{"formula": "Ta2Mo2Co11Ni", "sg": "Amm2", "xc": "MACE-MPA-0 (machine-learned potential)", "volume [Å³ per atom]": 11.9}
{"formula": "NiCuAl2", "sg": "P4/mmm, #123", "xc": "r²SCAN", "volume [Å³ per atom]": 12.3}
{"formula": "PtZnSeTe", "sg": "P4/mmm", "case": "+1.2% uniaxial strain along [110]", "xc": "r²SCAN", "volume [Å³ per atom]": 20.5}
{"formula": "WMoSe4", "sg": "Pmma, #51", "case": "(100)-plane biaxial strain: -2%", "xc": "PBE+D3(BJ)", "volume [Å³ per atom]": 19.1}
{"formula": "KLaHf2O6", "sg": "Amm2, #38", "xc": "r²SCAN", "volume [Å³ per atom]": 13.9}
{"formula": "Al7PAs6", "sg": "Imm2, #44", "case": "(001)-plane biaxial strain: -1%", "xc": "PET-OMat-S (machine-learned potential)", "volume [Å³ per atom]": 22.9}
{"formula": "RbNaS", "sg": "P4/nmm, #129", "xc": "PET-MAD-S 1.6 (machine-learned potential)", "volume [Å³ per atom]": 27.6, "lab value": "volume = 27.78 Å³/atom (diffraction)"}
{"formula": "Li2InSb", "sg": "P4/mmm", "case": "+0.8% biaxial strain in the (001) plane", "xc": "PET-OMat-S (machine-learned potential)", "volume [Å³ per atom]": 20.7}
{"formula": "Ga2AsSb", "sg": "P-4m2", "xc": "PBEsol", "volume [Å³ per atom]": 20.7}
{"formula": "Co3Ni3Sn4TeS3", "sg": "Cm, #8", "case": "uniaxial [010] strain of -1.6%", "xc": "PBE", "volume [Å³ per atom]": 16.8}
{"formula": "CrFeSb2", "sg": "P-3m1, #164", "xc": "MACE-MPA-0 (machine-learned potential)", "volume [Å³ per atom]": 18.9}
{"formula": "Ba3HfSn2O9", "sg": "P4/mmm, #123", "case": "uniaxial [110] strain of -1%", "xc": "PBEsol", "volume [Å³ per atom]": 14.0}
{"formula": "GdZnPb", "sg": "P63/mmc, #194", "xc": "PBE", "volume [Å³ per atom]": 24.8}
{"formula": "NiSiAs", "sg": "F-43m", "xc": "PBE", "volume [Å³ per atom]": 15.6}
{"formula": "ZrCuPb2", "sg": "P4/nmm", "xc": "PBEsol", "volume [Å³ per atom]": 21.1}
{"formula": "LiBiSCl2", "sg": "Cmcm, #63", "xc": "r2SCAN+D3(BJ)", "volume [Å³ per atom]": 21.6}
{"formula": "Ta2ReRu", "sg": "Fm-3m", "xc": "vdW-DF-C09", "volume [Å³ per atom]": 15.8}
{"formula": "Ba2YNbO6", "sg": "Fm-3m", "case": "+0.75% biaxial strain in the (110) plane", "xc": "PBE", "volume [Å³ per atom]": 15.5, "lab value": "unstrained Ba2YNbO6 (Fm-3m): volume = 14.99 Å³/atom (diffraction)"}
{"formula": "SrH2", "sg": "Fm-3m", "xc": "AM05", "volume [Å³ per atom]": 16.7, "lab value": "SrH2 (Pnma): volume = 14.93 Å³/atom (293 K, diffraction)"}
{"formula": "AuInSe2", "sg": "P3m1, #156", "xc": "PBE", "volume [Å³ per atom]": 29.7}
{"formula": "Ta2VN3", "sg": "Immm, #71", "xc": "PBEsol", "volume [Å³ per atom]": 9.9}
{"formula": "K3FeF6", "sg": "Fm-3m, #225", "xc": "PBE+U", "volume [Å³ per atom]": 17.8}
{"formula": "In6Se7", "sg": "P21/m", "xc": "SevenNet-0 (machine-learned potential)", "volume [Å³ per atom]": 27.1, "lab value": "In6Se7 (P21): volume = 25.55 Å³/atom (diffraction)"}
{"formula": "BaNiS2", "sg": "P4/nmm, #129", "case": "uniaxial [001] strain of +2%", "xc": "PBE", "volume [Å³ per atom]": 22.3, "lab value": "unstrained BaNiS2 (P4/nmm): volume = 21.82 Å³/atom (diffraction)"}